Simulation summary

Cu$_{6}$P$_{2}$S (I4/mmm) by r2SCAN meta-GGA -> crystal density 6.38 g/cc, E$_{compound}$ − E$_{competing}$ phases 27 meV atom⁻¹, cohesive energy (E$_{coh}$) 3.81 eV atom⁻¹, electronic density of states at the Fermi level N(E$_{F}$) 0.35 per eV per atom
BaScO$_{3}$H (Pm) by r2SCAN meta-GGA -> computed electronic band gap 3.63 eV
RbBr$_{3}$ (I4/mcm) by r2SCAN meta-GGA -> volume per atom 37.9 Å^3/atom
Cd4B6O13 (I-43m) by HSE06 hybrid DFT -> computed E$_{g}$^dir 4.31 eV
ScLaSe$_{3}$ (Cmcm) by r2SCAN+D4 -> crystal density 5.58 g/cc, E$_{compound}$ − E$_{competing}$ phases -8 meV atom⁻¹
ZnAc$_{2}$O$_{4}$ (P4/nmm) by HSE06 hybrid DFT -> computed electronic band gap 2.95 eV
Al$_{4}$Au$_{4}$Na (I422), temperature: 300 by PET-OMAD, anharmonic (SCPH), static frequency at 300 K, on a structure that the potential relaxed and DFT didn't -> lowest static optical phonon frequency at Γ (SCPH, ML potential, 300 K) 32 cm-1
ZnLiP (F-43m) by r2SCAN meta-GGA -> enthalpy of formation -0.52 eV atom⁻¹
BaI2 (Fm-3m) by HSE06 hybrid DFT -> computed electronic band gap 4.48 eV
ZrNi2Zn (Fm-3m) by r2SCAN meta-GGA -> crystal density 8.22 g/cc, cohesive energy (E$_{coh}$) 4.51 eV atom⁻¹, electronic density of states at the Fermi level N(E$_{F}$) 0.65 per eV per atom
ZnGaSbTe (R3m), temperature: 300, grain: 50 by r2SCAN+rVV10 -> fraction of lattice thermal conductivity κ$_{L}$ retained in 50 nm grains at 300 K in r2SCAN with van der Waals interactions 33 %
SnRuPa (Pnma) by r2SCAN meta-GGA -> Fermi speed 1.79 10⁵ m/s
ZrNI (C2/c) by r2SCAN meta-GGA -> clamped-ion dielectric permittivity ε(∞) 5.56
PdTiTe2 (P3m1) by r2SCAN+rVV10 -> computed electronic band gap 0.20 eV
Co$_{2}$LiP$_{2}$ (I4/mmm) by r2SCAN meta-GGA -> hyperbolic bandwidth 0.00 eV, chroma C* 23, CIELAB lightness 77, CIELAB a* 3, b* component in CIE L*a*b* color space 23, smallest principal value of ħω_p 3.79 eV
Cu2S (Fm-3m) by a learned potential, at 300 K with vibrations, on a structure that the potential relaxed and DFT didn't -> V(300 K) from an ML potential including phonons 14.55 Å^3/atom [expt.: Cu2S (P43212): volume 15.02 Å³/atom (diffraction)]